{"compound": "OsCsNO3", "space_group": "No. 62", "system": "Cl-for-O substitution (ClO) (3-fold site), 1 out of 12", "method": "CAM-B3LYP", "remark": "doubtful", "calculated largest energy gap near the Fermi level [eV]": 5.239}
{"compound": "Ga3Al3AsSb5", "space_group": "P3m1", "method": "EV93", "calculated largest energy gap near the Fermi level [eV]": 0.557, "calculated highest occupied to lowest unoccupied eigenvalue gap [eV]": 0.557}
{"compound": "Ni2Mo3O8", "space_group": "P63mc", "method": "HISS", "remark": "doubtful", "calculated largest energy gap near the Fermi level [eV]": 3.350, "lab value": "band gap = 1.7 eV (polar hexagonal A2Mo3O8 (kamiokite type), single crystal, optical transmittance)"}
{"compound": "ordered In0.75Al0.25P", "space_group": "No. 121", "method": "HSE06", "calculated largest energy gap near the Fermi level [eV]": 2.087, "calculated highest occupied to lowest unoccupied eigenvalue gap [eV]": 2.087, "lab value": "In0.75Al0.25P (alloy, P63mc): band gap = 2.05 eV (nanostructure, 300 K, cathodoluminescence)"}